wurtzite InP (space group P63mc) was studied in DFT-PBE (remark: without LO-TO splitting), where its top optical phonon equals 315 cm-1. Experimentally, InP (F-43m) has a highest zone-centre phonon of 304 cm⁻¹ (at room temperature, by Raman scattering, on a single crystal).

Within DFT (r2SCAN), zinc-blende aluminium phosphide (space group F$\bar{4}$3m, No. 216) (remark: without LO-TO splitting) is found to have a top optical phonon of 439 cm-1. Measurements on AlP (F-43m) find a zone-centre TO phonon of 439 cm⁻¹ (sphalerite, 298 K).

the magnesium yttrium arsenide Mg$_{3}$Y$_{2}$As$_{4}$ (space group P$\bar{4}$3m, No. 215) (+1.5% biaxial strain in (001), no Poisson relaxation) was studied in DFT-PBE (remark: without LO-TO splitting), where its top optical phonon equals 297 cm-1.

Ge$_{3}$Si$_{2}$Sn (space group Imm2, No. 44) ((001) in-plane biaxial strain of -2.4%) was studied in DFT-PBE (remark: without LO-TO splitting), where its top optical phonon equals 399 cm-1.